{"formula": "In₂Na₂S₆Si", "sg": "Cc, No. 9", "xc": "r²SCAN", "calculated smallest valence-to-conduction band separation at the same k-point [eV]": 2.85, "measured": "band gap = 3.27 eV (monoclinic)"}
{"formula": "Ag₂KS₄Sb", "sg": "I4̄2m, No. 121", "xc": "rev-vdW-DF2", "cell volume per atom [Å³/atom]": 25.1, "measured": "volume = 25.01 Å³/atom (diffraction)"}
{"formula": "AgBiP₂S₆", "sg": "P1̄, No. 2", "xc": "r2SCANh", "calculated VBM–CBM gap [eV]": 2.01, "measured": "band gap = 1.7 eV (powder, 295 K, diffuse reflectance)"}
{"formula": "Ge₂Na₂S₆Zn", "sg": "Cc, No. 9", "case": "on the r2SCAN structure", "xc": "HSE06 with spin-orbit coupling", "calculated smallest valence-to-conduction band separation at the same k-point [eV]": 3.49, "measured": "band gap = 3.25 eV"}
{"formula": "BaHgSe₂", "sg": "Pmc2₁, No. 26", "case": "on the r2SCAN+rVV10 structure", "xc": "PBEsol-1/2", "calculated smallest valence-to-conduction band separation at the same k-point [eV]": 1.58, "measured": "band gap = 1.56 eV (optical diffuse reflectance spectroscopy)"}
{"formula": "corundum-type titanium sesquioxide", "sg": "R3̄c, No. 167", "xc": "AM05", "total magnetic moment per atom [Bohr magnetons per atom]": 0.00}
{"formula": "Au₂Y", "sg": "I4/mmm, No. 139", "xc": "LAK", "ΔEf [eV/atom]": -0.86, "measured": "formation enthalpy = -253.8 kJ/mol (high-temperature direct synthesis calorimetry)"}
{"formula": "cadmium indium sulfide", "sg": "Fd3̄m, No. 227", "xc": "vdW-DF-cx", "cell volume per atom [Å³/atom]": 23.0, "measured": "volume = 22.48 Å³/atom (diffraction)"}
{"formula": "Sr2Nb2O7", "sg": "Cmc21", "xc": "revPBE+D3", "remark": "of the electrons alone, at long wavelengths", "optical index n": 2.16, "linear birefringence": 0.158, "measured": "refractive index = 2.06 (at 589 nm, least principal value)"}
{"formula": "HfAu2", "sg": "I4/mmm", "xc": "revPBE", "a [Å]": 3.599, "length of lattice vector c [Å]": 8.833, "measured": "a = 3.52 Å (MoSi2 type)"}
{"formula": "zinc-blende cadmium selenide", "xc": "BLYP", "ΔEf [eV/atom]": -0.69, "measured": "CdSe (hexagonal, P63mc): formation enthalpy = -144.8 kJ/mol, or -0.7504 eV/atom (298 K)"}
{"formula": "Ni2SiO4", "sg": "Fd-3m", "xc": "PBE+U", "K0 [GPa]": 195, "measured": "bulk modulus = 227 GPa (spinel, single crystal, static compression XRD)"}
{"formula": "CdCu₂S₄Si", "sg": "Pmn2₁, No. 31", "xc": "HSEsol", "calculated VBM–CBM gap [eV]": 2.36, "measured": "band gap = 2.45 eV (wurtz-stannite, 300 K, indirect)"}
{"formula": "Heusler AlCo₂Ti", "xc": "r²SCAN", "cell volume per atom [Å³/atom]": 12.4}
{"formula": "CaTi2O4-type magnesium chromite", "xc": "vdW-DF3-opt2", "elastic stiffness constant C33 [GPa]": 372, "elastic stiffness constant C44 [GPa]": 121, "elastic stiffness constant C66 [GPa]": 124}
{"formula": "UB2", "sg": "P6/mmm", "xc": "MS2", "total magnetic moment per atom [Bohr magnetons per atom]": 0.00}
{"formula": "pyrite-type rhodium diselenide", "xc": "vdW-DF3-opt2", "cell volume per atom [Å³/atom]": 18.4, "measured": "volume = 17.84 Å³/atom (diffraction)"}
{"formula": "cadmium antimonide", "sg": "Pbca, No. 61", "xc": "vdW-DF-cx", "K0 [GPa]": 46}
{"formula": "melilite-type strontium magnesium disilicate", "xc": "r2SCANh", "ΔEf [eV/atom]": -3.27, "measured": "formation enthalpy = -921.74 kcal/mol (298 K)"}
{"formula": "wurtzite copper(I) hydride", "xc": "r2SCAN0", "ΔEf [eV/atom]": 0.02, "measured": "formation enthalpy = 5.1 kcal/mol (298 K)"}
{"formula": "Heusler MnNi₂Sn", "sg": "Fm3̄m, No. 225", "xc": "MS2", "a [Å]": 5.971, "measured": "a = 6.053 Å (X-ray diffraction)"}
{"formula": "cubic perovskite rubidium cobalt fluoride", "xc": "PBE+U", "ε∞": 2.56, "measured": "electronic permittivity = 2.18 (infrared reflectivity fit)"}
{"formula": "L21 GaNi₂V", "xc": "rVV10", "total magnetic moment per atom [Bohr magnetons per atom]": 0.00}
{"formula": "hcp terbium metal", "xc": "rev-vdW-DF2", "cell volume per atom [Å³/atom]": 31.0, "measured": "volume = 32.13 Å³/atom (diffraction)"}
{"formula": "Cs₂Ge₃S₈Zn", "sg": "P2₁/c, No. 14", "xc": "GGA-PBEsol", "remark": "it relaxed far from the starting structure", "ΔEf [eV/atom]": -0.74}
{"formula": "Ba₂GaTe₅Y", "sg": "Cmc2₁, No. 36", "xc": "SCAN", "ΔEf [eV/atom]": -1.47}
{"formula": "chalcopyrite silver aluminium sulfide", "xc": "r²SCAN", "energy required to separate the solid into free neutral atoms [eV/atom]": 4.01}
{"formula": "molybdenum pentafluoride", "sg": "C2/m, No. 12", "xc": "HSE", "remark": "it relaxed far from the starting structure", "calculated VBM–CBM gap [eV]": 2.55}
{"formula": "zircon (ZrSiO₄)", "xc": "PBE0", "shear modulus of a randomly oriented polycrystal [GPa]": 108, "isotropic Young's modulus [GPa]": 279, "isotropic Poisson's ratio": 0.297, "elastic stiffness constant C11 [GPa]": 418, "elastic stiffness constant C12 [GPa]": 66.7, "elastic stiffness constant C13 [GPa]": 157, "measured": "shear modulus = 108.92 GPa (zircon, single crystal, 298 K, Hill average from single-crystal elastic constants, ultrasonic pulse), Young's modulus = 195 GPa (zircon, 298 K), Poisson's ratio = 0.25 (zircon, 298 K), C11 = 424.3 GPa (zircon, single crystal, 298 K, nonmetamict), C12 = 70.3 GPa (zircon, single crystal, nonmetamict), C13 = 149 GPa (zircon, single crystal, 298 K, nonmetamict)"}
{"formula": "anglesite (lead(II) sulfate)", "sg": "Pnma, No. 62", "xc": "HSE", "calculated VBM–CBM gap [eV]": 5.59}
{"formula": "CdCsGdSe₃", "sg": "Cmcm, No. 63", "xc": "HSEsol", "remark": "in its own antiferromagnetic order", "total magnetic moment per atom [Bohr magnetons per atom]": 0.00}
{"formula": "cubic gallium(III) arsenide", "xc": "r2SCAN0", "ε∞": 9.94, "measured": "electronic permittivity = 10.9 (used at 9-11 um)"}